DFT results

* crednerite (CuMnO2): r²SCAN heat of formation -1.50 eV per atom
* ErPdSb (No. 216): rev-vdW-DF2 bulk modulus 97 GPa
* B2 FeAl: r²SCAN μ_spin(Fe) 2.27 μB [measured: ordered moment 0 μB (for Fe)]
* K2SiO3 (No. 14): r2SCAN+D4 mean atomic volume 16.5 Å3/atom [measured: volume 16.80 Å³/atom (diffraction)]
* Li2SiO3 (No. 36): r2SCANh heat of formation -2.76 eV per atom [measured: formation enthalpy -1649.5 kJ/mol, or -2.8493 eV/atom (orthorhombic, 298.15 K)]
* Sc5Sn3 (No. 193): HSE06+D3 mean atomic volume 22.1 Å3/atom [measured: volume 22.85 Å³/atom (diffraction)]
* Na2MnGe2Se6 (No. 140): HSE computed energy gap 2.59 eV [measured: optical gap 1.93 eV (an indirect gap, at an unstated temperature, by UV-vis-NIR spectroscopy)]
* daubréelite (FeCr2S4): r2SCAN0 Debye temperature θD 423 K [measured: Debye temperature 250 K (cubic spinel, Moessbauer Debye temperature, Moessbauer spectroscopy)]
* Si-I: revPBE+D3 (remark: D3 may have made this false) longitudinal sound speed 8.69 km/s, shear wave velocity 5.20 km/s, Debye temperature θD 631 K [measured: longitudinal speed of sound 9 km/s (cubic), transverse speed of sound 5.33 km/s, Debye temperature 647 K (calorimetric, low-temperature limit, T to 0 K)]
* half-Heusler LiCdP (F-43m): r2SCANh heat of formation -0.59 eV per atom
* C15 GdFe2 (Fd-3m): LDA magnetic moment per atom 1.44 μB per atom [measured: saturation moment per atom 1.2 μB (C15 Laves (MgCu2 type))]
* Bi6Cu3S10I (No. 62): GGA-PBE heat of formation -0.32 eV per atom
* 1T-VSe2 (P-3m1): PBE+D3 isotropic modulus of rigidity 34.2 GPa, Young's modulus of a randomly oriented polycrystal 82.3 GPa, polycrystalline Poisson's ratio ν 0.203, elastic stiffness c11 142 GPa, elastic stiffness c12 24.0 GPa, elastic stiffness c13 22.3 GPa
* Cs (No. 229): AM05 lattice constant a 6.177 angstrom [measured: a = 6.14 Å]
* Na2O2 (No. 189): MACE-MPA-0 (a learned potential that was trained on PBE), at its own relaxed structure and not DFT's heat of formation -1.03 eV per atom [measured: formation enthalpy -510.9 kJ/mol (298 K)]
* rhombohedral Bi2Se3 (R-3m): r2SCAN, Reuss's bound, as under hydrostatic pressure bulk modulus 17 GPa [measured: bulk modulus 32.9 GPa (powder, equation-of-state fit)]
* tetragonal SrMoO4: r2SCAN+rVV10 (remark: the highest polar mode's) νTO(Γ) 813 1/cm
* K2Si4O9 (P63/m): GGA-PBE mean atomic volume 12.5 Å3/atom [measured: volume 12.00 Å³/atom (diffraction)]
* alpha-Ta: HSE06+D3 bulk modulus 221 GPa [measured: bulk modulus 196 GPa (298 K)]
* CuAu-type NbIr: PBE+D3 mean atomic volume 15.6 Å3/atom [measured: volume 15.67 Å³/atom (diffraction)]
* hexagonal GaN: r2SCAN0 heat of formation -0.71 eV per atom [measured: formation enthalpy -160 kJ/mol]
* ScOs2 (No. 194): HSEsol magnetic moment per atom 0.13 μB per atom
* Fe3Si (Fm-3m): vdW-DF-cx lattice constant a 5.547 angstrom [measured: a = 5.653 Å]
* hexagonal perovskite Ba5Nb4O15: HSE (remark: of the electrons alone, at long wavelengths) RI 2.09, optical anisotropy Δn 0.121